When LaScPt2Zn in I-4m2 is calculated with r2SCAN, the DOS near EF (about ±0.2 eV) is 0.675 states/eV per atom. When MoPtTe4 in P-3m1 is calculated with r2SCAN+SOC (remark: doubtful: the run may have ended in a false, metastable or unconverged electronic or spin state), the net spin moment is 0.00 μ_B/atom. We ran PET-OMat-S (machine-learned potential) on Sn2SiGe3 in P3m1 and found that its cell volume per atom is 27.3 Å³/atom. When Y2RuNiZn in Imm2 (-2% biaxial strain in the (001) plane) is calculated with MACE-MPA-0 (machine-learned potential) (remark: without LO-TO splitting), the highest Γ-point phonon frequency is 197 cm⁻¹. We ran r2SCAN on Be2Zn3SSe4 in R3m (under 4 GPa) and found that its ε(0) is 8.2. When 3R-CuAlO2 ([0001] axis strained uniaxially by -2%) is calculated with CAM-B3LYP, the calculated energy gap is 6.97 eV. When Mg2Cd3S5 in R-3m (biaxial ε∥ = +1%, (10-10) plane) is calculated with HSE06, the calculated minimum direct energy gap is 2.364 eV. When AgAl2O3I in Cm is calculated with r2SCAN, the enthalpy of formation is -2.05 eV per atom. We ran HSE06 on MoPdNi4 in F-43m and found that its lowest zone-centre optic mode frequency (negative when imaginary) is 55.92 cm⁻¹. We ran r2SCAN on Mg2AsSbO6 in R-3 and found that its cell volume per atom is 11.7 Å³/atom. When NbIrPb in F-43m is calculated with PBEsol, the lowest zone-centre optic mode frequency (negative when imaginary) is 158.7 cm⁻¹ and the Δn (ne − no) is 0.000. When Li3TaTe4 in P-43m is calculated with PET-OMat-S (machine-learned potential) (remark: without LO-TO splitting), the highest Γ-point phonon frequency is 330 cm⁻¹. When h-BN-type MgO (under 8 GPa) is calculated with PBEsol+D3, the calculated energy gap is 3.63 eV. Measurements on MgO (Fm-3m) at ambient pressure find a band gap of 7.77 eV (reflectance). When Cs3KRb2Au3F3 in Cm is calculated with PBEsol (remark: doubtful), the average electronic part of the relative permittivity is 4.373 and the n_avg (long-wavelength limit, mean over directions) is 2.091. We ran PBEsol on ScIn2Ga2N5 in Imm2 and found that its electron effective mass m* is 0.14 m_0. We ran HSE06 on alpha′-Ga2S3 in Cc (biaxial ε∥ = +2.4%, (001) plane) and found that its calculated minimum direct energy gap is 2.923 eV. When unstrained Ga2S3 (Cc) is measured, the band gap is 2.8 eV.